Simulation summary

DFT-LDA gives ZrO2 in No. 137 (+2% [110] uniaxial strain) a strain-induced change in total energy of 6.148 meV per atom and a uniaxial stress σ (positive in tension) of 9.106 GPa.
DFT (PBEsol) gives Fe6GaSn in P-6m2 (remark: doubtful: it includes the strain energy of another functional's geometry) a formation energy of 0.0 eV/atom.
B3LYP gives Sc2Ge2Te5 in No. 164 (-3% [1-100] uniaxial strain) a theoretical direct gap Eg,dir of 1.461 eV.
PET-MAD-S 1.6 (machine-learned potential) gives InScY2N4 in No. 160 a lowest zone-center optical phonon frequency (negative if imaginary) of 94.91 cm⁻¹.
DFT-LDA gives VInTe4 in No. 10 ((001)-plane biaxial strain: +1.5%) a theoretical bandgap of 0.0 eV.
HSE06@PBE gives TaYBa2O6 in No. 123 (-1% [110] uniaxial strain) a theoretical direct gap Eg,dir of 4.321 eV. As measured, unstrained TaYBa2O6 (Fm-3m) has a band gap of 4.6 eV (powder, diffuse reflectance).
PBE+D3(BJ) gives GaIn2PAs2 in No. 119 a formation energy of -0.2 eV/atom.
DFT (PBE) gives Co2HfSi2 in No. 139 a formation energy of -0.8 eV/atom.
DFT (PBE) gives Ga2AsBi in No. 160 (remark: doubtful: it includes the strain energy of another functional's geometry) an E − E(P3m1) of -16.18 meV per atom.
DFT (PBE) gives Pb4AuPd in No. 97 ((001)-plane biaxial strain: +1.2%) a near-Fermi-level density of states (DOS, window half-width ≈ 0.2 eV) of 0.470 states/eV per atom and a mean biaxial stress (tension positive) of 0.810 GPa.
PBE+D4 gives Al2LuLaO6 in No. 121 ((001)-plane biaxial strain: -2%) an effective mass of electrons of 0.64 m_e.
GFN1-xTB (tight binding) gives MoNbS4 in No. 187 ((0001)-plane biaxial strain: +3%) a V/N of 18 Å^3/atom.
DFT (PBEsol) gives Sn3GeO8 in No. 3 (ε = +2% along [010], all other strain components zero) a mean distance to the closest neighbouring atom of 1.976 angstrom, a shortest O–X distance (X in the first shell) of 1.900 angstrom and a largest O–ligand distance in the first coordination shell of 2.182 angstrom.
rev-vdW-DF2 gives PbSnBr2I2 in Pm (+1.6% biaxial strain in the (001) plane) (remark: doubtful) a hole effective mass mh* harmonically averaged over directions of 2.039 m_e.
r2SCAN meta-GGA predicts that Al3PAs2 in P3m1 (remark: doubtful: it includes the strain energy of another functional's geometry) has a formation energy of -0.7 eV/atom.
SevenNet-0 (machine-learned potential) gives Sn8AuAg in No. 21 (remark: doubtful: it relaxed to a cell whose proportions differ from the given one's by over 8%) a lowest zone-center optical phonon frequency (negative if imaginary) of 18.21 cm⁻¹.
DFT (PBEsol) predicts that CdSn3O4 in Pm-3m has a lowest zone-center optical phonon frequency (negative if imaginary) of -320.0 cm⁻¹.
PET-MAD-S 1.6 (machine-learned potential) gives ZrTi3O8 in P-4m2 (-1.5% uniaxial strain along [001]) a strain-induced change in total energy of 1.043 meV per atom and a uniaxial stress σ (positive in tension) of -1.876 GPa.
DFT (PBEsol) predicts that MoTiN2 in No. 164 (at a pressure of 15 GPa) has a near-Fermi-level density of states (DOS, window half-width ≈ 0.2 eV) of 0.244 states/eV per atom.
DFT (PBEsol) gives InBAsSb in No. 160 a V/N of 21 Å^3/atom.
DFT-LDA predicts that α-AgF2 (-3% [100] uniaxial strain) has a near-Fermi-level density of states (DOS, window half-width ≈ 0.4 eV) of 0.588 states/eV per atom.
vdW-DF-cx predicts that Sn3SiC4 in No. 215 (ordered P-42m structure) has a theoretical bandgap of 1.7 eV.
PBE+D3(BJ) predicts that SnGeSb4Te8 in No. 8 ((100)-plane biaxial strain: -1%) has a strain-induced change in total energy of 1.409 meV per atom and a mean biaxial stress (tension positive) of -0.732 GPa.
DFT (PBEsol) gives OsCaBa2O6 in No. 225 (at a pressure of 3 GPa) an a of 8.240 angstrom, a volumetric mass density of 7.133 g/cm3, a mean distance to the closest neighbouring atom of 2.139 angstrom and a ⟨dNN⟩ (Os site, 6-fold coordination) of 1.906 angstrom. Experiment gives OsCaBa2O6 (double perovskite, Fm-3m) at ambient pressure a = 8.319 Å.
DFT (PBEsol) predicts that CrMnB4 in Pmmm (remark: not the ground state) has a magnetic moment of 0.0 μB per atom.
DFT-LDA predicts that BiLiCs2Cl6 in No. 123 has an a of 5.260 angstrom, a lattice parameter c of 10.39 angstrom, a volumetric mass density of 4.009 g/cm3 and a mean distance to the closest neighbouring atom of 2.759 angstrom.
GFN1-xTB (tight binding) gives AlB3N4 in Pmm2 (at 4.5 GPa) a V/N of 10 Å^3/atom.
DFT (PBEsol) gives clinopyroxene-type VLiO3 (-3% [001] uniaxial strain) a V/N of 11 Å^3/atom.
DFT (PBE) predicts that TaAlSn2O6 in No. 123 (remark: doubtful) has an effective mass of electrons of 0.43 m_e.
PET-OMat-S (machine-learned potential) predicts that ZnMnO2 in No. 26 ((001)-plane biaxial strain: -1%) has a V/N of 13 Å^3/atom.
PET-OMat-S (machine-learned potential) gives Ga-I (-1% [010] uniaxial strain) a lowest zone-center optical phonon frequency (negative if imaginary) of 63.50 cm⁻¹.
r2SCAN meta-GGA predicts that In5CuS4Se4 in No. 35 (-1.5% [010] uniaxial strain) has an a of 7.989 angstrom, a cell length b of 8.075 angstrom, a lattice parameter c of 11.44 angstrom, a volumetric mass density of 4.870 g/cm3, a mean distance to the closest neighbouring atom of 2.462 angstrom and a shortest In–X distance (X in the first shell) of 2.451 angstrom.